{"formula": "ordered Sn₀.₂Ge₀.₄Si₀.₄", "sg": "#160", "case": "at a pressure of 1 GPa", "xc": "rev-vdW-DF2", "volume [Å³/atom]": 25}
{"formula": "Sn₂Mn₃V₃", "sg": "#38", "xc": "DFT (PBEsol)", "volume [Å³/atom]": 14}
{"formula": "Sn₈CuAu", "sg": "#21", "xc": "PET-OMat-S (machine-learned potential)", "volume [Å³/atom]": 26}
{"formula": "IrV3O6", "sg": "R3m", "case": "-3% biaxial strain in the (0001) plane", "xc": "DFT (PBE)", "volume [Å³/atom]": 21}
{"formula": "fcc Co", "experimental value": "volume 11.17 Å³/atom (diffraction)", "xc": "rSCAN", "volume [Å³/atom]": 11}
{"formula": "Al₆NP₃Sb₂", "sg": "#156", "case": "at a pressure of 1.5 GPa", "xc": "r2SCAN meta-GGA", "volume [Å³/atom]": 21}
{"formula": "cubic ZrBaO₃", "sg": "#221", "case": "-1.5% biaxial strain parallel to (001)", "experimental value": "unstrained ZrBaO3 (Pm-3m): volume 14.73 Å³/atom (diffraction)", "xc": "AM05", "volume [Å³/atom]": 14}
{"formula": "Hf₃SiO₈", "sg": "#10", "case": "at a pressure of 10 GPa", "xc": "r2SCAN meta-GGA", "volume [Å³/atom]": 11}
{"formula": "AgLiF₂", "sg": "#8", "xc": "DFT (PBEsol)", "volume [Å³/atom]": 11}
{"formula": "ordered CdS₀.₈Se₀.₂", "sg": "#8", "case": "+3% biaxial strain parallel to (010)", "xc": "DFT (PBEsol)", "volume [Å³/atom]": 26}
{"formula": "AlIn₅N₆", "sg": "#25", "xc": "DFT (PBE)", "volume [Å³/atom]": 15}
{"formula": "TaZrSiGe", "sg": "#47", "case": "at a pressure of 12 GPa", "xc": "PET-OMAD-S (machine-learned potential)", "volume [Å³/atom]": 16}
{"formula": "AgLi₃", "sg": "#225", "xc": "DFT (PBEsol)", "volume [Å³/atom]": 16}
{"formula": "Hg₄RbAs₃", "sg": "#123", "xc": "DFT (PBE)", "volume [Å³/atom]": 28}
{"formula": "Mo₄HfZrN₆", "sg": "#164", "xc": "PET-MAD-S 1.6 (machine-learned potential)", "volume [Å³/atom]": 11}
{"formula": "Ta2O5", "sg": "Pbam", "experimental value": "Ta2O5 (Pmmm): volume 12.73 Å³/atom (diffraction)", "xc": "DFT-LDA", "volume [Å³/atom]": 16}
{"formula": "Na₃SbS₄", "sg": "#217", "experimental value": "Na3SbS4 (P-421c): volume 23.39 Å³/atom (diffraction)", "xc": "LAK", "volume [Å³/atom]": 23}
{"formula": "fluorite-type CoSi2", "sg": "Fm-3m", "case": "at 2 GPa", "experimental value": "CoSi2 (Fm-3m) at ambient pressure: volume 12.87 Å³/atom (diffraction)", "xc": "GFN1-xTB (tight binding)", "volume [Å³/atom]": 14}
{"formula": "SiGe", "sg": "Cm", "case": "-1.5% uniaxial strain along [100]", "xc": "PET-OMat-S (machine-learned potential)", "volume [Å³/atom]": 22}
{"formula": "Zr₂CaBaO₆", "sg": "#38", "xc": "DFT (PBE)", "volume [Å³/atom]": 15}
{"formula": "CrPdCsF₆", "sg": "#74", "xc": "PBE+U", "volume [Å³/atom]": 17}
{"formula": "Ru2Ir5Co5", "sg": "P3m1", "case": "-0.75% biaxial strain in the (0001) plane", "xc": "PET-OMat-S (machine-learned potential)", "volume [Å³/atom]": 13}
{"formula": "Cd3PAs", "sg": "P-6m2", "xc": "DFT (PBEsol)", "volume [Å³/atom]": 25}
{"formula": "NbSn3S4Se4", "sg": "Pm", "xc": "DFT-LDA", "volume [Å³/atom]": 24}